DFT results

Formula, Space group, System, Theory, Remark, Result, experiment
PtAgF4, C2/m, -, vdW-DF-C09, -, density of states within about 0.2 eV of the Fermi energy 0.698 states/eV per atom, -
Na2ZnSiSe4, I-4, under 6 GPa pressure, DFT-r2SCAN, -, calculated lowest direct bandgap 2.890 eV, -
KBa2BiO5, Immm, biaxially strained by -1.5% in the (010) plane, DFT-HSE06, doubtful, directionally averaged hole effective mass (harmonic mean) 1.850 m_e, -
Mg2Au2Ga, Immm, +1% biaxial strain in the (010) plane, mBEEF, -, density of states within about 0.2 eV of the Fermi energy 0.280 states/eV per atom; energy relative to the unstrained structure 1.206 meV/atom; mean in-plane stress σ_∥ (positive = tensile) 1.161 GPa, -
TaPt5, C2/m, -, DFT-r2SCAN, -, bulk modulus 273 GPa, -
HfZrPdS6, P1, biaxially strained by -2% in the (010) plane, HSEsol, -, calculated lowest direct bandgap 1.381 eV, -
β-tetrathiafulvalene (C6H4S4), -, -, HSE06+D3(BJ), doubtful: the cell isn't fully relaxed; without LO-TO splitting, top zone-centre optical mode 3251 cm^-1, -
bcc molybdenum, -, biaxially strained by -1.5% in the (111) plane, PET-MAD-S 1.6 (machine-learned potential), -, V/N 15.5 Å³/atom, unstrained Mo (Im-3m): volume 15.58 Å³/atom (diffraction)